We ran MACE-MPA-0 (machine-learned potential) on Mn3AuZn2 [Cmmm] (+0.8% uniaxial strain along [001]) and found that its strain-induced change in total energy is 0.156 meV/atom and its tension-positive uniaxial stress is 0.433 GPa.

When AlB2-type MoB2 (-3% (0001) biaxial strain) is calculated with r2SCAN, the DOS within ~0.2 eV of EF is 0.485 states/eV per atom, the avg. Fermi velocity vF is 6.610 10⁵ m/s, the strain-induced change in total energy is 29.12 meV/atom and the ⟨σ∥⟩ (tension positive) is -19.46 GPa.

We ran MACE-MPA-0+D3(BJ) (machine-learned potential) on 1T-SnS2 (+1% (0001) biaxial strain) and found that its strain-induced change in total energy is 2.436 meV/atom and its ⟨σ∥⟩ (tension positive) is 1.722 GPa.

When Zn2GaSc3O8 [Cm] is calculated with SevenNet-l3i5 (machine-learned potential), the bulk modulus K is 153 GPa.

When Pd4C [Pm-3m] is calculated with PBE (remark: without LO-TO splitting), the highest phonon wavenumber at q = 0 (without LO–TO splitting) is 250 cm⁻¹.

We ran PBE0 on Ga2InP3 [P3m1] and found that its computed lowest direct band-gap energy E_dir is 2.202 eV.

We ran PBEsol on GaSc5Y2N8 [P4/mmm] (-1% (001) biaxial strain) (remark: doubtful: the gap is so narrow that the bands may be crossed or inverted) and found that its computed lowest direct band-gap energy E_dir is 0.055 eV.

When rutile-type ZrO2 is calculated with PBE, the static dielectric constant is 41.1. As measured, ZrO2 (phase not stated) has a static permittivity of 25 (gate dielectric).

When TaWN2 [P-3m1] is calculated with SevenNet-0 (machine-learned potential), the atomic volume is 10.5 Å³/atom.

When Rh [P6_3/mmc] is calculated with PBE (remark: without LO-TO splitting), the highest phonon wavenumber at q = 0 (without LO–TO splitting) is 237 cm⁻¹.

We ran r2SCAN on Ba2ZrSnO6 [P4/mmm] (remark: doubtful) and found that its directionally averaged hole effective mass (harmonic mean) is 1.259 m_0.

We ran PET-MAD-S 1.6 (machine-learned potential) on InS [I4/mcm] (-1.5% uniaxial strain along [110]) and found that its atomic volume is 25.4 Å³/atom. Experiment gives unstrained InS (Pnnm) a volume of 23.29 Å³/atom (diffraction).